{"formula": "CoFeCa2O6", "sg": "#225", "xc": "GGA-PBEsol", "magnetic moment [Bohr magnetons per atom]": 0.53}
{"formula": "Ca2KCsSb2", "sg": "#47", "xc": "DFT-LDA", "density of states within about 0.2 eV of the Fermi energy [states/eV per atom]": 0.299}
{"formula": "α-manganous sulfate", "case": "FM state", "xc": "AM05", "average volume per atom [Å³ per atom]": 11.8, "experiment": "MnSO4 (Cmcm): volume = 12.09 Å³/atom (diffraction)"}
{"formula": "LuNbMo4", "sg": "F-43m", "xc": "PET-OMat-S (machine-learned potential)", "shear modulus (VRH average) [GPa]": 51.04, "E_Hill [GPa]": 140.3, "single-crystal elastic constant C11 [GPa]": 246.7, "single-crystal elastic constant C12 [GPa]": 155.5, "single-crystal elastic constant C44 [GPa]": 55.03}